Simulation summary

crystal & space group & case & functional & computed electronic band gap [eV] & lab value \\
\hline
W2MoSe6 & P-6m2 & at 1.5 GPa & DFT (LDA) & 0.85 & - \\
ZnSe & P63mc & ε_[11-20] = -2.4%, uniaxial & DFT (LDA) & 1.08 & unstrained ZnSe (zincblende, F-43m): band gap 2.67 eV \\
CaRuAs & P4/nmm & on the lattice of BaRuAs & HSE06+D3(BJ) & 0.00 & - \\
Nb2MoAl & P4/mmm & - & MS1 & 0.00 & - \\
Ba4Zr3Se10 & I4/mmm & - & evGW@r2SCAN & 0.85 & - \\
SrPtCu4 & P-6m2 & - & DFT-PBEsol & 0.00 & - \\
InAlS2 & C2/c & on the lattice of InAlSe2 & vdW-DF-C09 & 0.58 & - \\
MnRu4Pb3 & I4/mmm & +1.6% biaxial strain in the (001) plane, other dimensions held & DFT-PBEsol & 0.00 & - \\
CSe2 & P42/mnm & under 1.5 GPa pressure & GLLB-SC & 2.55 & - \\
GeSb6S10 & R-3m & at 1.5 GPa & DFT-HSE06 & 0.61 & - \\
SnH2Br2 & C2/c & - & DFT (LDA) & 3.25 & - \\
Ga2AlN3 & C222 & - & DFT-HSE06 & 3.83 & Ga2AlN3 (alloy, P63mc): band gap 4.09 eV (film, photoluminescence peak) \\